Computed values

At the r2SCAN level, tetragonal scheelite BiVO4 (I41/a) (-3% uniaxial strain along [001]) shows a mean atomic volume of 12.6 Å³/atom. As measured, unstrained BiVO4 (Pbcn) has a volume of 13.46 Å³/atom (diffraction).
At the r2SCAN level, CV2 (P-3m1) (+2% (11-20) biaxial strain) (remark: doubtful: the average over energy may be far from the value at the Fermi level itself, and can even change the other way) shows a DOS within ~0.2 eV of E_F of 0.401 states/eV per atom.
At the TASK level, GaAl4AsSb4 (Imm2) (at 4 GPa) shows a direction-averaged hole mass m_h (harmonic mean) of 0.232 mₑ.
At the LAK level, TaNa2CsSe3O (Cm) (external pressure of 1 GPa) shows a direction-averaged hole mass m_h (harmonic mean) of 1.188 mₑ.
According to r2SCAN, chalcopyrite silver indium telluride has a computed E_g^dir of 0.548 eV. Measurements on it find a smallest direct gap of 1.12 eV (300 K, absorption).
At the PBEsol level, AlAg2NaF6 (Fm-3m) (external pressure of 3 GPa) shows a direction-averaged hole mass m_h (harmonic mean) of 3.201 mₑ.
According to r2SCAN, ScNbInC (P-3m1) has a D_calc of 6.450 g/cm3, an avg. NN distance r_NN of 2.442 Å, an a-axis lattice constant of 3.263 Å, a lattice parameter c of 14.78 Å and a mean distance d_avg of the 3 nearest atoms from the Sc site of 2.254 Å.
At the r2SCAN level, TiZnCu2S2Se2 (Aem2) shows a mean atomic volume of 20.5 Å³/atom.